We ran MS2 on tetragonal triniobium aluminide [P4/mmm, tetragonal] (remark: doubtful: it includes the strain energy of another functional's geometry) and found that its formation energy is -0.2 eV per atom. When Nb3Al (Pm-3n) is measured, the formation enthalpy is -77 kJ/mol (powder, 298 K, Knudsen effusion vapour pressure).

When rhombohedral GaHf2Mn3 [R-3m, rhombohedral] (at a pressure of 20 GPa) is calculated with r²SCAN-L, the density of electronic states g(E) within roughly 0.2 eV on either side of the Fermi level is 0.822 states/eV per atom.

When half-Heusler PbPdZr is calculated with hybrid DFT (HSE06), the theoretical bandgap is 0.5 eV.

We ran LAK on boron carbide (B13C2) and found that its density of electronic states g(E) within roughly 0.4 eV on either side of the Fermi level is 0.214 states/eV per atom.

We ran DFT (PBEsol) on rhombohedral GeO3Zr [R3m, rhombohedral] (remark: doubtful: two programs disagree under PBEsol; without LO-TO splitting) and found that its highest Γ-point phonon frequency is 642 cm^-1.

We ran PET-OMat-S (machine-learned potential) on rhombohedral MnS6Y2Zr [R3, rhombohedral] and found that its min. optical phonon freq. at Γ (imag. as negative) is 84.74 cm^-1.

We ran MACE-MPA-0 (machine-learned potential) on orthorhombic Fe4GaV3 [Pmmm, orthorhombic] and found that its formation energy is -0.2 eV per atom.

We ran rVV10 on monoclinic benzene (C6H6) (under biaxial strain of +3% in the (001) plane) and found that its energy relative to the unstrained structure is 0.619 meV atom⁻¹ and its average in-plane stress (tensile positive) is 0.349 GPa.

We ran DFT (r2SCAN) on triclinic AsPSb2Si2Zn2 [P1, triclinic] (P1 atomic arrangement with 50% mixed pairs) and found that its electron band mass is 0.15 mₑ.

When N-niobia ((001) plane strained biaxially by -3.6%, remaining dimensions unchanged) is calculated with DFT (r2SCAN) (remark: doubtful: the cell isn't fully relaxed), the electron band mass is 0.83 mₑ. In experiments on Nb2O5 (α), the electron mass is 4 m_e (oxygen-deficient, n-type, Seebeck effect).

We ran DFT (r2SCAN) on YbFe2Ge2 [I4/mmm] (spins ferromagnetic) and found that its theoretical bandgap is 0.0 eV. Experimentally, YbFe2Ge2 (I4/mmm) has a band gap of 0 eV (a metal, no gap).

When LaN2 [Fm-3m] is calculated with LDA (VWN), the theoretical bandgap is 0.0 eV.

When SrAl2ZrO6 [P4/mmm] is calculated with rigid-ion Morse (force field), the cell volume per atom is 10 A^3/atom.

We ran DFT (LDA) on rhombohedral F3O3TeTl3 [R3, rhombohedral] and found that its theoretical lowest direct bandgap is 2.420 eV.

When trigonal Ga2Pt2ScSr [P-3m1, trigonal] is calculated with vdW-DF2, the min. optical phonon freq. at Γ (imag. as negative) is 53.26 cm^-1.

We ran mBEEF on orthorhombic Co4Ir2MoTa [Amm2, orthorhombic] and found that its magnetic moment is 0.4 μ_B/atom.